Computed values

Cr<sub>2</sub>Mn<sub>2</sub>O<sub>7</sub> (space group Fdd2) by PBE+U → volume 12.6 Å³ per atom
hexagonal GeSb<sub>2</sub>Te<sub>4</sub> by optB88-vdW → calculated bandgap energy 0.34 eV
NaBiS2 (space group R-3m) by HSE06@PBE → calculated bandgap energy 2.12 eV; vs measured: NaBiS2 (alloy, Fm-3m): band gap = 1.4 eV (nanostructure, optical absorption)
alpha-quartz SiO<sub>2</sub> by DFT-PBEsol → single-crystal elastic constant C33 114.7 GPa, single-crystal elastic constant C44 47.29 GPa, Poisson's ratio ν<sub>H</sub> in the Hill approximation 0.159, longitudinal sound speed in the polycrystalline material 5.586 km s⁻¹, S-wave velocity of the polycrystalline material 3.557 km s⁻¹, θ<sub>D</sub> from elastic constants 507.2 K; vs measured: C33 = 107.1 GPa (α-quartz, single crystal, 298 K, constant electric field), C44 = 58.26 GPa (α-quartz), Poisson's ratio = 0.078 (α-quartz, single crystal, 298 K, adiabatic, isotropic average from single-crystal data), longitudinal speed of sound = 5760 m/s (quartz, single crystal, thickness oscillation of piezoelectric plate), transverse speed of sound = 4.09 km/s (295 K, Voigt-Reuss-Hill average of measured elastic constants), Debye temperature = 570 K (α-quartz, 298 K, from elastic constants)
Al<sub>6</sub>PAs<sub>2</sub>Sb<sub>3</sub> (space group P3m1), +2.25% (0001) biaxial strain, out-of-plane dimension fixed by DFT (LDA) → calculated direct gap E<sub>g</sub>,dir 0.435 eV
ordered Ge<sub>0.125</sub>Si<sub>0.875</sub> (space group P-43m), ε<sub>biax</sub> = -2.4% in the (001) plane by DFT (LDA) → minimum optical phonon frequency ω<sub>min</sub> at the Γ point (imaginary modes negative) 87.45 cm⁻¹
ZnSiO<sub>3</sub> (space group Ibam), -1.2% uniaxial strain parallel to [001] by DFT-PBE → volume 14.4 Å³ per atom; vs measured: unstrained ZnSiO3 (C2/c): volume = 11.05 Å³/atom (diffraction)
TaMnGe<sub>4</sub> (space group C2/m), +2.4% uniaxial strain parallel to [010] by PET-OMat-S (machine-learned potential) → strain energy E<sub>s</sub> 2.608 meV atom⁻¹, uniaxial stress (+ tensile, − compressive) 2.493 GPa
ZrTaC<sub>2</sub> (space group P4/mmm) by DFT (LDA) → density of electronic states g(E) within roughly 0.2 eV on either side of the Fermi level 0.290 states/eV per atom, mean magnitude of the group velocity on the Fermi surface 7.429 10⁵ m/s
SrTiO<sub>3</sub> (space group R3m) by DFT-PBEsol → minimum optical phonon frequency ω<sub>min</sub> at the Γ point (imaginary modes negative) 70.16 cm⁻¹, orientationally averaged electronic relative permittivity ε<sub>r</sub>,∞ 6.228, n<sub>avg</sub> (long-wavelength limit, mean over directions) 2.496, extraordinary minus ordinary refractive index -0.020; vs measured: SrTiO3 (cubic perovskite, Pm-3m): electronic permittivity = 5.1 (single crystal, ellipsometry); SrTiO3 (cubic, Pm-3m): refractive index = 2.41 (298 K); SrTiO3 (phase not stated): size of the birefringence = 0.0024 (single crystal, fully 18O-substituted, approximate low-temperature maximum, under 1.40 kV/cm along [110], rotating analyzer)
C, atomically thin sheet, biaxial strain ε<sub>∥</sub> = +2.4% by DFT-PBE (remark: without LO-TO splitting) → highest-frequency Γ mode without LO–TO splitting 1427 cm⁻¹
MgGeN<sub>2</sub> (space group P3m1) by DFT (r2SCAN) → calculated bandgap energy 0.60 eV; vs measured: MgGeN2 (Pna21): band gap = 4.28 eV (film, optical transmittance)
HgZn<sub>3</sub>S<sub>2</sub>Se<sub>2</sub> (space group Cm), +0.75% uniaxial strain parallel to [100] by DFT (r2SCAN) → maximum distance from Hg to its first-shell neighbors 2.628 angstrom, average lateral strain -0.228 %
rutile GeO<sub>2</sub>, +1.5% uniaxial strain parallel to [001] by DFT (LDA) → strain energy E<sub>s</sub> 2.681 meV atom⁻¹, uniaxial stress (+ tensile, − compressive) 6.274 GPa
Ag by GFN1-xTB (tight binding) → Voigt–Reuss–Hill shear modulus 22.85 GPa, polycrystalline Young's modulus (Hill) 64.21 GPa, single-crystal elastic constant C11 131.0 GPa, single-crystal elastic constant C12 103.0 GPa, single-crystal elastic constant C44 31.75 GPa, Poisson's ratio ν<sub>H</sub> in the Hill approximation 0.405; vs measured: shear modulus = 28 GPa (single crystal), Young's modulus = 76 GPa (fcc, annealed), C11 = 123 GPa, C12 = 93 GPa (single crystal, 300 K), C44 = 43.7 GPa (single crystal), Poisson's ratio = 0.38 (298 K)
ScBi3O6 (space group P-3m1) by MACE-MPA-0 (machine-learned potential) → minimum optical phonon frequency ω<sub>min</sub> at the Γ point (imaginary modes negative) -133.2 cm⁻¹
Al<sub>2</sub>B<sub>3</sub>N<sub>3</sub>P<sub>2</sub> (space group Cm), under 5 GPa pressure by DFT (LDA) → hole effective mass m<sub>h</sub>* harmonically averaged over directions 0.450 mₑ
In3Al2GaN3As3 (space group Cm) by r2SCAN+rVV10 → density of electronic states g(E) within roughly 0.4 eV on either side of the Fermi level 0.072 states/eV per atom
Mn2Ni4MgSi (space group R-3m) by DFT-PBEsol → net magnetic moment μ 1.01 μ_B/atom
BaPd<sub>5</sub> (space group P6/mmm) by DFT-PBEsol → bulk elastic modulus 122 GPa
KNaSbNbO<sub>6</sub> (space group F-43m), +3% (110) biaxial strain, out-of-plane dimension fixed by DFT-PBEsol → calculated direct gap E<sub>g</sub>,dir 1.588 eV
Hf<sub>2</sub>ZrNbO<sub>8</sub> (space group Pmm2), ε<sub>biax</sub> = +0.8% in the (001) plane by DFT-PBEsol → strain energy E<sub>s</sub> 2.375 meV atom⁻¹, mean in-plane stress σ<sub>∥</sub> (positive = tensile) 4.710 GPa
In<sub>2</sub>GaAl<sub>2</sub>N<sub>5</sub> (space group R3m) by PET-OMAD-S+D3(BJ) (machine-learned potential) (remark: without LO-TO splitting) → highest-frequency Γ mode without LO–TO splitting 806 cm⁻¹
scheelite-type SrWO<sub>4</sub>, under 10 GPa pressure by HSE06@PBE → calculated direct gap E<sub>g</sub>,dir 6.338 eV
Fe<sub>3</sub>CoPdNi (space group Cm), under uniaxial strain of +2.4% in the [001] direction, other dimensions fixed by SevenNet-l3i5 (machine-learned potential) → strain energy E<sub>s</sub> 4.497 meV atom⁻¹, uniaxial stress (+ tensile, − compressive) 4.631 GPa
ordered CdSe<sub>0.5</sub>Te<sub>0.5</sub> (space group R3m), ε<sub>biax</sub> = -3% in the (0001) plane by PET-OMat-S (machine-learned potential) → strain energy E<sub>s</sub> 13.43 meV atom⁻¹, mean in-plane stress σ<sub>∥</sub> (positive = tensile) -2.217 GPa
NbCrN<sub>2</sub> (space group P-6m2) by MACE-MPA-0 (machine-learned potential) → minimum optical phonon frequency ω<sub>min</sub> at the Γ point (imaginary modes negative) 162.3 cm⁻¹
B2 CoFe (space group Pm-3m), +1% biaxial strain in the (001) plane by MEAM (force field) → volume 11.7 Å³ per atom; vs measured: unstrained CoFe (Pm-3m): volume = 11.66 Å³/atom (diffraction)
zinc-blende GaN (space group F-43m) by DFT-PBEsol → calculated direct gap E<sub>g</sub>,dir 1.722 eV; vs measured: band gap = 3.3 eV (zincblende, low temperature)
Pb<sub>6</sub>Zn<sub>2</sub>S<sub>3</sub>Se<sub>5</sub> (space group Pm) by DFT-PBEsol → m<sub>e</sub>* 0.30 mₑ
Ir<sub>2</sub>Cu<sub>3</sub>Al<sub>3</sub> (space group P-6m2), under 6 GPa pressure by DFT-PBEsol → density of electronic states g(E) within roughly 0.2 eV on either side of the Fermi level 0.388 states/eV per atom
In<sub>2</sub>GaAlN<sub>4</sub> (space group C2) by DFT (r2SCAN) → lattice parameter a 6.706 angstrom, lattice constant b 9.277 angstrom, c lattice constant 4.742 angstrom, density 6.087 g/cm³, mean NN distance 1.970 angstrom